Simulation summary

Calculations on orthorhombic Na₂InGaH₄ (No. 38) with DFT (PBEsol) yield an effective mass of electrons of 0.12 m_0. With optPBE-vdW, we obtain for LuCo2Ge2 (Fmmm) a theoretical E_gap of 0.00 eV. Calculations on trigonal AlGeP (No. 156) with DFT (PBEsol) yield an effective mass of electrons of 0.34 m_0. With hybrid DFT (HSE06), we obtain for FeBiO4 (Cmmm) a V/N of 11.9 Å³ per atom. Calculations on D022 VPt₃ (under biaxial strain of +3% in the (100) plane, other dimensions fixed) with hybrid DFT (HSE06) yield a theoretical E_gap of 0.00 eV. Calculations on tetragonal ZrHfNi₂Ge₄ (No. 99) with DFT (LDA) (remark: doubtful: it includes the strain energy of another functional's geometry) yield a formation enthalpy of -0.63 eV/atom. With DFT (PBEsol), we obtain for tetragonal MgZr₃ (No. 139) a V/N of 21.6 Å³ per atom. With HISS, we obtain for cubic Ti₃InO (No. 221) a D(E) averaged from about 0.4 eV below to about 0.4 eV above EF of 0.304 states/eV per atom, a degree of spin polarisation around EF of 79.06 % and a largest local magnetic moment (spin contribution) of 1.178 Bohr magnetons. With PET-OMAD-S+D3(BJ) (machine-learned potential), we obtain for trigonal W₄S₃Se₅ (No. 156) (+2.4% (0001) biaxial strain) (remark: without LO-TO splitting) a highest-frequency Γ mode without LO–TO splitting of 406 cm⁻¹. Calculations on tetragonal Ag₂GaBO₄ (No. 82) (+1.5% (001) biaxial strain) with PBEsol+D3 yield a strain energy Es of 1.704 meV atom⁻¹ and a mean in-plane stress σ∥ (positive = tensile) of 1.587 GPa. Calculations on monoclinic Li₂LaLuTe₄ (No. 10) with r2SCAN+D3(BJ) (remark: doubtful) yield an effective mass of electrons of 0.43 m_0. With PET-OMat-S (machine-learned potential), we obtain for orthorhombic MgVO₃ (No. 63) (+0.8% (100) biaxial strain) a V/N of 14.7 Å³ per atom. Experiment gives unstrained MgVO3 (Cmmm) a volume of 13.88 Å³/atom (diffraction). Calculations on orthorhombic Ti₂TaNbC₄ (No. 47) with PBEsol+DMFT yield a maximum long-time d-shell magnetic moment in the paramagnetic phase of 0.070 Bohr magnetons, a largest instantaneous d-shell magnetic moment of 1.648 Bohr magnetons and a quasiparticle mass renormalisation of 1.054. With DFT (PBEsol), we obtain for tetragonal bismuth oxytelluride (No. 139) (-1.6% (110) biaxial strain) a V/N of 19.4 Å³ per atom. With MACE-MPA-0 (machine-learned potential), we obtain for orthorhombic ZnCdHg₂SeTe₃ (No. 25) a V/N of 33.4 Å³ per atom. With PET-OMat-S (machine-learned potential), we obtain for orthorhombic MnFe₂ (No. 63) (-1.2% (100) biaxial strain) a V/N of 10.1 Å³ per atom. Calculations on tetragonal dizirconium silicide (No. 140) with PET-MAD-S 1.6 (machine-learned potential) yield a maximum phonon frequency at Γ (simulation cell) of 316.8 cm⁻¹. With DFT (PBEsol), we obtain for orthorhombic Lu₂Zn₂Al₄SiGe (No. 38) a D(E) averaged from about 0.2 eV below to about 0.2 eV above EF of 0.478 states/eV per atom. With DFT (PBEsol), we obtain for triclinic Y₂In₂Se₃S₃ (No. 1) (remark: doubtful) a hole effective mass (harmonic mean over directions) of 0.946 m_0. With DFT (r2SCAN), we obtain for cubic Ni₂In (No. 227) an electron-phonon coupling strength λ of 0.442. Calculations on tetragonal YSc₂InN (No. 123) with HSE12 yield a c33 of 227.0 GPa, a c44 of 79.42 GPa, a νH of 0.189, a longitudinal wave speed cL in a polycrystal of 6.417 km/s, a transverse elastic wave velocity in the polycrystal of 3.973 km/s and a Debye temperature from elastic wave velocities of 487.9 K. Calculations on orthorhombic AlGaN₂ (No. 26) with AFQMC yield a cohesive energy Ec of 5.218 eV/atom. With DFT (PBEsol), we obtain for tetragonal K₂MgZnAs₂ (No. 115) (remark: doubtful) an εs of 15.4. With DFT (PBEsol), we obtain for monoclinic Ga₄PSb₃ (No. 8) (-1.6% (001) biaxial strain) (remark: without LO-TO splitting) a highest-frequency Γ mode without LO–TO splitting of 326 cm⁻¹. With BEEF-vdW, we obtain for monoclinic Ba₆CoNi₂Ge₃ (No. 8) (remark: doubtful) a largest local magnetic moment (spin contribution) of 0.831 Bohr magnetons. With DFT (r2SCAN), we obtain for In2Al2N3Sb (Pm) (-1.5% biaxial strain in the (100) plane) a D(E) averaged from about 0.2 eV below to about 0.2 eV above EF of 0.141 states/eV per atom and a mean in-plane stress σ∥ (positive = tensile) of -3.196 GPa. With DFT (LDA), we obtain for monoclinic Cd₂Si₂PSbAs₂ (No. 5) ([010] axis strained uniaxially by +2%) a V/N of 23.8 Å³ per atom. With DFT (r2SCAN), we obtain for monoclinic Ge₂S₃Te (No. 6) a theoretical E_gap of 0.00 eV. Calculations on tetragonal ZrNbW₂Ge₂ (No. 99) with DFT (PBEsol) (remark: doubtful: the cell is unstable against strain in DFT) yield a c11 of 211.8 GPa, a c12 of 270.9 GPa, a c13 of 120.1 GPa, a c33 of 371.4 GPa and a c44 of 76.44 GPa. Calculations on cubic BaSr₃O₄ (No. 221) with DFT (PBEsol) yield a formation enthalpy of -2.72 eV/atom. With hybrid DFT (HSE06), we obtain for BSi2P (I-42d) a theoretical E_gap of 0.94 eV. Calculations on tetragonal GaB₂N₂P (No. 119) (at p = 9 GPa) with DFT (PBEsol) yield a theoretical min. direct gap of 0.776 eV.